{"formula": "Cu₃Mg₂AsO₆", "sg": "R3̄c", "xc": "r²SCAN", "B_0 [GPa]": 143}
{"formula": "HfMoTc", "sg": "Cmcm", "xc": "r²SCAN+rVV10", "B_0 [GPa]": 225}
{"formula": "CaGa2Te4", "sg": "Cccm", "case": "(131) surface", "xc": "r²SCAN", "E_surf [J m-2]": 0.28}
{"formula": "KCuZrSe₃", "sg": "Cmcm", "xc": "HSE", "κ_lat (a axis, 300 K, HSE06 BTE) [W/m·K]": 1.96, "lattice thermal conductivity along the b axis at room temperature from the Boltzmann transport equation with HSE06 [W/m·K]": 0.44, "c-axis κ_l at room temperature obtained by solving the BTE at the HSE06 level [W/m·K]": 1.71, "phonon mean free path at which the normalized cumulative κ_L reaches 0.5 (BTE with HSE06, T = 300 K) [nm]": 7.9, "isotopically pure mean κ_L at room temperature (HSE06, BTE) [W/m·K]": 1.38, "fractional four-phonon scattering rate Γ_4/Γ_tot of heat-carrying phonons at room temperature from the HSE06 Boltzmann transport equation (BTE) [%]": 16.8}
{"formula": "CuSn₂", "sg": "Fm3̄m", "xc": "the Boltzmann equation for a metal (on r²SCAN's electron-phonon coupling, with PBEsol's spin-orbit correction)", "electron MFP at room temperature (r²SCAN, incl. SOC correction if any) [nm]": 11.2, "phonon-limited electrical resistivity at room temperature (r2SCAN, including any spin-orbit correction) [μΩ cm]": 8.23, "r2SCAN square-wire resistivity ρ (w = 8 nm, T = 300 K, any SOC correction included) [μΩ cm]": 15.8, "τ_Drude (300 K, r2SCAN, SOC-corrected where applicable) [fs]": 8.1, "maximum-to-minimum directional resistivity ratio": 1.00, "intrinsic (phonon-limited) resistivity along the easy transport direction at room temperature [μΩ cm]": 8.23}
{"formula": "YCu₂Si₂", "sg": "I4/mmm", "case": "(112) slab", "xc": "r²SCAN", "work function [eV]": 4.38}
{"formula": "CaFe2O4-type calcium gallate", "xc": "r²SCAN", "B_0 [GPa]": 190}
{"formula": "AgIn₂AsSe₂", "sg": "I4̄m2", "xc": "r²SCAN", "atomic volume [Å³/atom]": 28.2}
{"formula": "NaSn₂As₂", "sg": "R3̄m", "xc": "optB86b-vdW", "atomic volume [Å³/atom]": 25.9, "experimental value": "volume 25.55 Å³/atom (diffraction)"}
{"formula": "YSbO₄", "sg": "P2₁/c", "xc": "r²SCAN", "atomic volume [Å³/atom]": 12.5}
{"formula": "Bi₂Ge₃O₉", "sg": "P6₃/m", "xc": "an independent-particle absorption spectrum (r²SCAN, shifted to HSE06's gap)", "theoretical energy of the absorption threshold above the fundamental gap [eV]": 0.68, "birefringence value (Δn) at λ = 589 nm": 0.029, "n(589 nm)": 1.91}
{"formula": "K₃DySb₂O₆", "sg": "P3̄m1", "xc": "r²SCAN", "remark": "4f moments left out", "net magnetic moment μ [μ_B/atom]": 0.00}
{"formula": "HgGa₄P₄Se", "sg": "R3m", "xc": "G0W0 from r²SCAN", "onset of fast impact ionization (II) by conduction electrons in one-shot GW [eV]": 5.6, "theoretical E_g (G0W0, as used in the ionization rates) [eV]": 1.83, "hole energy at the onset of rapid impact ionization from G₀W₀ [eV]": 4.8, "G0W0 electron lifetime at 15 eV above the CBM [fs]": 0.54}
{"formula": "Ba5AlI4", "sg": "I4/m", "xc": "r²SCAN, from the Fermi surface", "mean plasma frequency [eV]": 1.79}
{"formula": "Gd₃CuO₆", "sg": "P1̄", "xc": "r²SCAN+U, with HSE06's ε∞", "static dielectric constant": 17.6}
{"formula": "LuZnGaO₄", "sg": "P2/m", "xc": "r²SCANh", "static dielectric constant": 12.6}
{"formula": "KAlMo2O8", "sg": "P-3m1", "xc": "r²SCAN", "theoretical E_P at the smallest direct gap [eV]": 0.00}
{"formula": "CdTeO₄ (cadmium tellurate)", "sg": "Pbcn", "xc": "HSE", "theoretical direct band gap [eV]": 2.96}
{"formula": "Lu₂Ge₂O₇ (lutetium pyrogermanate)", "sg": "C2/m", "xc": "a fit to the RPA's screening (on r²SCAN's bands)", "range-separation parameter of the model dielectric function [Å⁻¹]": 1.42}
{"formula": "β-zinc phosphate", "xc": "r²SCAN+rVV10", "formation energy [eV/atom]": -2.16, "experimental value": "Zn3(PO4)2 (phase not stated): formation enthalpy -2892 kJ/mol (298 K)"}
{"formula": "LuYO₂(O₂)", "sg": "P3m1", "case": "(011̄2) slab", "xc": "r²SCAN", "remark": "may be polar", "E_surf [J m-2]": 1.03}
{"formula": "TiTa₃C₄", "sg": "Pm3̄m", "xc": "r²SCAN", "spin polarization P of the electric current (P < 0 for minority spin) [%]": 0.00, "minimum plasma energy ħω_p over all directions [eV]": 7.21, "highest Drude plasma frequency along any direction [eV]": 7.21, "ρλ [10⁻¹⁶ Ω m²]": 8.3, "best-axis ρλ product [10⁻¹⁶ Ω m²]": 8.3, "worst-axis ρλ product [10⁻¹⁶ Ω m²]": 8.3}
{"formula": "TlY₂CuSe₄", "sg": "Cmcm", "xc": "HSE", "theoretical direct band gap [eV]": 1.98, "ρ [g/cm^3]": 6.10, "E_compound − E_competing phases [meV atom⁻¹]": -1}
{"formula": "Ag2MgGeSe4", "sg": "I-4", "xc": "GIPAW in r²SCAN-L, on the structure from r²SCAN", "²⁵Mg isotropic chemical shift δ_iso [ppm]": 57.6}